Calculated properties

| crystal | symmetry | system | experimental value | method | remark | result |
|---|---|---|---|---|---|---|
| AuScY | I4mm | - | - | HSE06 hybrid DFT | - | theoretical band-gap energy 0.00 eV |
| NbWTa₂C₂ | Pm | - | - | PET-OMat-S (machine-learned potential) | - | bulk modulus B0 247 GPa |
| BiGaO3 | Pmc21 | - | - | DFT-LDA | doubtful: it includes the strain energy of another functional's geometry | formation energy per atom -1.87 eV per atom |
| GaAl₃N₂As₂ | Cmm2 | - | - | DFT (PBEsol) | - | formation energy per atom -0.48 eV per atom |
| niobium | Fddd | +1.5% biaxial strain in the (010) plane | - | HSE06 hybrid DFT | - | density of states N(E) averaged over approximately EF ± 0.2 eV 0.897 states/eV per atom; ⟨vF⟩ 6.370 10⁵ m/s; average in-plane stress (tensile positive) 3.041 GPa |
| TlHg₂LiS₄ | I4̄2m | - | - | optB88-vdW | - | bulk modulus B0 41 GPa |
| HfTi3N2 | Amm2 | - | - | r2SCAN meta-GGA | - | density of states N(E) averaged over approximately EF ± 0.2 eV 0.445 states/eV per atom |
| Hg₅MgSe₄Te₂ | P31m | - | - | r2SCAN meta-GGA | - | formation energy per atom -0.41 eV per atom |
| orthorhombic barium indate | - | -1.2% uniaxial strain along [100] | - | r2SCAN meta-GGA | - | static relative permittivity 14.0 |
| RbInBr6 | P1 | - | - | HSE06 hybrid DFT | - | bulk modulus B0 3 GPa |
| Ti₂ZrTe₆ | P3̄1m | - | - | rev-vdW-DF2 | - | formation energy per atom -0.88 eV per atom |
| K2NaAsBr2Cl4 | I4/mmm | - | - | MS-B86bl | doubtful | reciprocal of the direction-averaged inverse hole effective mass 2.785 mₑ |
| Cu₂TeI₅Br | P1 | - | - | rVV10 | - | electron effective mass m* 0.36 mₑ |
| AlInTlAgF₆ | F4̄3m | - | - | r2SCAN meta-GGA | - | highest Γ-point phonon frequency of the simulation cell 562.5 cm⁻¹ |
| Ga₃IrLa | I4mm | - | - | SCAN | doubtful: it includes the strain energy of another functional's geometry | formation energy per atom -0.80 eV per atom |
| In₃Ge₂Bi₂ | C2/m | - | - | DFT (PBEsol) | - | density of states N(E) averaged over approximately EF ± 0.2 eV 0.397 states/eV per atom; Hill shear modulus 7.98 GPa; modulus of elasticity (Hill average) 22.43 GPa; Poisson's ratio (Voigt–Reuss–Hill average) 0.405; polycrystalline longitudinal sound velocity 2.506 km/s; polycrystalline transverse sound velocity 1.001 km/s |
| Al₂BAs₃ | I4̄m2 | +1.5% biaxial strain in the (001) plane, other dimensions held | - | DSH | - | theoretical lowest direct band-gap energy E_dir 1.543 eV |
| LiBeAs | P4/nmm | -1.5% biaxial strain in the (100) plane | - | GW (G0W0@PBE) | - | theoretical band-gap energy 1.52 eV |
| Ta₂ZrC | Cmmm | - | - | PET-OMat-S (machine-learned potential) | - | Hill shear modulus 61.33 GPa; modulus of elasticity (Hill average) 165.9 GPa; Poisson's ratio (Voigt–Reuss–Hill average) 0.352; polycrystalline longitudinal sound velocity 4.787 km/s; polycrystalline transverse sound velocity 2.284 km/s; Debye temperature (elastic) 300.9 K |
| VZrHf₂N₄ | Pmmm | - | - | DFT (PBEsol) | without LO-TO splitting | top zone-centre optical mode 588 cm⁻¹ |
| Cd4SSe3 | I-42m | - | CdSe0.75S0.25 (alloy, P63mc): refractive index 2.38 (film, transmission) | r2SCAN meta-GGA | doubtful | orientationally averaged electronic relative permittivity εr,∞ 6.286; static refractive index n(0) averaged over directions 2.507 |
| PtRh₅ | Cmmm | - | - | r2SCAN meta-GGA | - | formation energy per atom -0.02 eV per atom |
| AlAuZr | P6₃/mmc | +3% uniaxial strain along [11-20] | - | r2SCAN meta-GGA | - | volume per atom 18.5 Å3/atom |
| Ba5SrS2Se4 | C2/m | - | - | r2SCAN meta-GGA | - | reciprocal of the direction-averaged inverse hole effective mass 0.568 mₑ; mixing energy relative to Ba₃SSe₂ and Sr₃SSe₂ in the P3̄m1 structure 7.675 meV/atom |